Simulation summary

Calculations on tetragonal Fe3Pt12Cu [P4/mmm] with r²SCAN (remark: not the ground state) yield an elastic stiffness c13 of 206.3 GPa, an elastic stiffness c33 of 329.4 GPa, an elastic stiffness c44 of 112.1 GPa, a maximum local spin moment of 3.576 Bohr magnetons, a Poisson's ratio (Voigt–Reuss–Hill average) of 0.339 and a longitudinal wave velocity of the polycrystalline aggregate of 4.472 km/s.

With r²SCAN, we obtain for AlGaO3 [C2/c] (+1.6% biaxial strain in the (001) plane, other dimensions held) a theoretical minimum direct band gap of 3.639 eV. In experiments on AlGaO3 (alloy, R-3c), the band gap is 6.45 eV (film, XPS energy-loss onset).

Calculations on orthorhombic Al4Se4TeS [Pmm2] ((100)-plane biaxial strain: +3%) with GGA-PBEsol (remark: doubtful) yield an orientationally averaged effective hole mass (harmonic average) of 1.551 m0.

Calculations on tetragonal Mg2CdZn2S5 [I-4m2] with r²SCAN yield a mean atomic volume of 21.9 Å³/atom.

With MACE-MPA-0 (machine-learned potential), we obtain for hexagonal SrLi6Zn4 [P-6m2] a formation energy of -0.12 eV/atom.

Calculations on monoclinic IrAlCl6 [C2/m] with rev-vdW-DF2 yield a formation energy of -1.18 eV/atom.

With HSE, we obtain for cubic strontium selenide [Pm-3m] (at the lattice parameters of BaSe) a theoretical minimum direct band gap of 2.230 eV and an orientationally averaged effective hole mass (harmonic average) of 0.408 m0. As measured, unstrained SrSe (phase not stated) has a smallest direct gap of 4.47 eV (2 K, at X).

Calculations on cubic Ba2UZnO6 [Fm-3m] ((001)-plane biaxial strain: +3%) with r²SCAN yield a theoretical minimum direct band gap of 1.882 eV.

With HSE, we obtain for trigonal In3AlP3As [P3m1] ((0001)-plane biaxial strain: -2.25%) a theoretical minimum direct band gap of 1.339 eV, an orientationally averaged effective hole mass (harmonic average) of 0.236 m0, a strain-induced change in total energy of 12.46 meV per atom and an average in-plane stress (tensile positive) of -3.648 GPa.

With HSE, we obtain for orthorhombic Ir2NiCuAl4 [Amm2] a theoretical band gap of 0.00 eV.

With HSE, we obtain for infinite-layer SrCuO2 [P4/mmm] (at 2 GPa) a mean atomic volume of 13.0 Å³/atom.

Calculations on C6H6N4O2 [P-1] (+3% biaxial strain in the (001) plane) with HSE06+D3 yield a cell length a of 5.170 Å, a unit cell dimension b of 7.251 Å, a unit-cell parameter c of 9.875 Å, a density of 1.618 g cm⁻³, an average nearest-neighbor distance ⟨d_NN⟩ of 1.149 Å and a shortest center-to-vertex distance in the N coordination polyhedron of 1.011 Å. When C6H6N4O2 (P-1) is measured, a = 5.025, b = 7.098, c = 10.12 Å (single crystal, 153 K, single-crystal diffraction, on the paper's own axes).

With PET-OMat-S (machine-learned potential), we obtain for TiMnIr [Imma] a softest optical mode frequency at q = 0 (negative if unstable) of 25.11 cm⁻¹.

With DFT-LDA, we obtain for Xe [Im-3m] a mean atomic volume of 51.2 Å³/atom.

With HSE, we obtain for thortveitite-type indium disilicate a mean atomic volume of 12.0 Å³/atom. Experiment gives it a volume of 11.89 Å³/atom (300 K, diffraction).

Calculations on NiPt5Zn4 [P4/mmm] with rVV10 yield a bulk elastic modulus of 172 GPa.

With HSE, we obtain for orthorhombic Sn3Si3C4Ge2 [Pmm2] (remark: doubtful: it includes the strain energy of another functional's geometry) a formation energy of 0.33 eV/atom.

With MS-PBEl, we obtain for tetragonal Ti2Nb2WRu3 [P4mm] (P4mm chemical order, 33% hetero-pairs) a theoretical band gap of 0.00 eV.

With HSE06+D3, we obtain for InGa3Te4 [R3m] a theoretical band gap of 0.88 eV.

With PET-OMAD-S (machine-learned potential), we obtain for trigonal Zn2Al3 [P-3m1] a formation energy of 0.13 eV/atom.

Calculations on monoclinic AlSBr [C2/m] with DFT-LDA yield a theoretical band gap of 3.03 eV.

With GGA-PBEsol, we obtain for tetragonal CsRbK2Sr4Bi4 [I4mm] ((001)-plane biaxial strain: -0.8%) a mean atomic volume of 45.7 Å³/atom.

Calculations on trigonal TaV5 [P-3m1] with GGA-PBEsol yield a theoretical band gap of 0.00 eV.

With MACE-MPA-0 (machine-learned potential), we obtain for tetragonal FeCo5Li2 [I4/mmm] a formation energy of 0.18 eV/atom.